Y2CoOs3Si4 (space group P42/mcm, no. 132), neutral yttrium-site vacancy (V_Y), in the yttrium-rich limit; r2SCAN; defect formation energy: 5.14 eV
Rb3Bi2(PO4)3 (space group C2/c, no. 15); r2SCAN; bulk modulus: 51 GPa
Cs2K2Mg3F10 (space group I4/mmm, no. 139); HSE06; theoretical least direct gap: 8.94 eV
Cs3As (tricesium arsenide) (space group P63cm, no. 185); HSE06; theoretical least direct gap: 0.71 eV; theoretical band gap with spin-orbit coupling: 0.65 eV
KBiO2 (space group C2/c), (010) surface; r2SCAN; surface energy: 0.20 J/m2
BaAl4 (space group I4/mmm), (100) surface; r2SCAN; work function: 3.42 eV
Na3CuTe2 (space group I4132, no. 214); a learned potential, on slabs that it relaxed and DFT didn't; mean surface energy of the equilibrium shape, from slabs that a learned potential relaxed and DFT didn't: 0.31 J/m²; share of the equilibrium shape on its main form of face, from slabs that a learned potential relaxed and DFT didn't: 51 %; flatness of the equilibrium shape, from slabs that a learned potential relaxed and DFT didn't: 1; elongation of the equilibrium shape, from slabs that a learned potential relaxed and DFT didn't: 1; sphericity of the equilibrium shape, from slabs that a learned potential relaxed and DFT didn't: 0.97
Sc2Al2C3 (space group R-3m, no. 166), neutral aluminum-site vacancy (V_Al), in the aluminum-rich limit; r2SCAN; defect formation energy: 4.09 eV
MnFe3CoAs4 (space group Cm, no. 8); r2SCAN; density: 7.27 g/cm³; cohesive energy: 3.84 eV/atom; states at Fermi level: 0.434 per eV per atom
α-germanium(II) selenide (space group Pnma, no. 62), NSP calculation; r²SCAN+rVV10; volume: 23.6 Å³/atom; vs expt.: GeSe (Pnma): volume = 22.57 Å³/atom (diffraction)
Li3Al2H9(10-10) surface (space group P63/m, no. 176); band alignment in G0W0 (on r²SCAN's bands); ionisation energy by G0W0 at the most stable face: 7.13 eV; electron affinity by G0W0 at the most stable face: 0.76 eV
Pd2Pt2Cu5Au11 (space group C2/m, no. 12); r2SCAN; net moment: 0.00 μB/atom
CaMnSi (space group P4/nmm), (001) surface, slab: large; r2SCAN; adsorption energy of H by r2SCAN: 0.19 eV; adsorption energy of N by r2SCAN: -0.16 eV; adsorption energy of H less that of N by r2SCAN: 0.35 eV
Sr3BSbN2 (space group P212121, no. 19); r²SCAN+rVV10; energy of formation: -1.26 eV/atom
Ni7Si(110) surface (space group P4332, no. 212); r2SCAN; surface energy: 2.33 J/m2
Cs16Ag8Bi7AuCl48 (space group I4/mmm); r2SCAN; volume: 31.3 Å³/atom
Ag8Ru8O27 (space group P-4m2); r2SCAN; volume: 12.0 Å³/atom
SrMg2Te3 (space group Pnma, no. 62); HSE06; theoretical band gap: 2.30 eV
LaPrSn6(113) surface (space group Amm2, no. 38); RPBE; adsorption energy of H by RPBE: -0.06 eV; adsorption energy of CO by RPBE: -0.54 eV; adsorption energy of H less that of CO by RPBE: 0.48 eV
PdMo13S26 (space group P-3); HSE06+D3; theoretical band gap: 1.22 eV
Rb2MgZn2Si2H12 (space group R-3m, no. 166); r2SCAN; electronic permittivity by r2SCAN: 2.92
Ni2AlGe (space group P21, no. 4); r2SCAN; density: 7.39 g/cm³; energy above competing phases: 65 meV/atom; cohesive energy: 4.60 eV/atom; states at Fermi level: 0.37 per eV per atom
Zr2TiGeO8 (space group I-42m, no. 121); r2SCAN; energy of formation: -3.08 eV/atom
NaNbTe2(0001) surface (space group P63/mmc, no. 194); r²SCAN+rVV10 (remark: may be polar); surface energy: 0.85 J/m2
Mg30HgZnSe31 (space group P4mm, no. 99); HSE06; theoretical band gap: 2.59 eV
Ca2MgPd2 (space group Immm, no. 71); r2SCAN; density: 4.65 g/cm³; energy above competing phases: -13 meV/atom; cohesive energy: 3.47 eV/atom; states at Fermi level: 0.41 per eV per atom
TaW2Mo5Ge4Si12 (space group P4/mmm, no. 123); r2SCAN; bulk modulus: 208 GPa
NiZr2Te4 (space group C2/m, no. 12); r2SCAN; volume: 29.7 Å³/atom
Y5Zr2N6F2 (space group R-3m, no. 166); r²SCAN+rVV10; density: 6.12 g/cm³; cohesive energy: 6.70 eV/atom; states at Fermi level: 0.211 per eV per atom
Ba16OSe15 (space group Im-3m); HSE06; energy of formation: -2.27 eV/atom
GdFeO3-type YTiO3(010) surface; r2SCAN; adsorption energy of whole CH4 in r2SCAN: -0.18 eV
Hf3BN2 (space group Immm, no. 71); r2SCAN; density: 12.88 g/cm³; energy above competing phases: 10 meV/atom; cohesive energy: 7.38 eV/atom; states at Fermi level: 0.21 per eV per atom